1. LaSb2 (lanthanum diantimonide) (Cmcm, orthorhombic), (001)-plane biaxial strain: -0.5%: DFT (PBEsol) density of states within about 0.2 eV of the Fermi level 0.530 states/eV per atom, energy relative to the unstrained cell 0.512 meV/atom, mean in-plane stress, positive in tension -0.430 GPa
2. KAg3Se2 (C2/m), +0.8% biaxial strain in the (010) plane: PET-MAD-S 1.6 (machine-learned potential) volume 24.5 Å³/atom; vs measured: unstrained KAg3Se2 (C2/m): volume = 23.98 Å³/atom (diffraction)
3. ordered Al0.75Ga0.25As (P-43m, cubic), +4.5% biaxial strain parallel to (111), zero out-of-plane strain: DFT (PBE) hole mass (harmonic mean over directions) 0.127 m_e, energy relative to the unstrained cell 44.31 meV/atom, mean in-plane stress, positive in tension 6.014 GPa
4. cubic sodium bismuthide: DFT (PBEsol) volume 27.4 Å³/atom
5. 1T-SnSe2 (P-3m1): PBEsol+D3 volume 24.6 Å³/atom; vs measured: volume = 25.74 Å³/atom (diffraction)
6. SrNi2Ge2 (I4/mmm, tetragonal): DFT (PBEsol) density of states within about 0.2 eV of the Fermi level 0.634 states/eV per atom
7. IrPtSi4 (P4/mmm, tetragonal): DFT (PBE) volume 15.9 Å³/atom
8. A15 V3Si (Pm-3n): DFT (r2SCAN) Poisson's ratio (Hill average) 0.404, longitudinal speed of sound in a polycrystal 6.691 km/s, transverse speed of sound in a polycrystal 2.686 km/s, elastic Debye temperature 387.4 K; vs measured: Poisson's ratio = 0.298, longitudinal speed of sound = 7.12 km/s (by ultrasound), transverse speed of sound = 3.82 km/s (by ultrasound), Debye temperature = 300 K (A15, from elastic constants, low temperature)
9. La2ScRuO6 (P4/mmm): DFT (PBEsol) (remark: doubtful) spin polarisation near the Fermi level -22.61 %, largest spin moment on one atom 0.515 μB
10. Li2CuAs (Fm-3m, cubic): PBE+D4 density of states within about 0.2 eV of the Fermi level 0.305 states/eV per atom, mean Fermi velocity 5.926 10⁵ m/s
11. ZnCl2 (zinc chloride), two-dimensional (2D) nanosheet: DFT (PBE) ionization energy 7.96 eV
12. ordered Ge0.25Si0.75O2 (Cmmm, orthorhombic), (001)-plane biaxial strain: +1.6%: DFT-LDA mean electron mass 0.47 m_e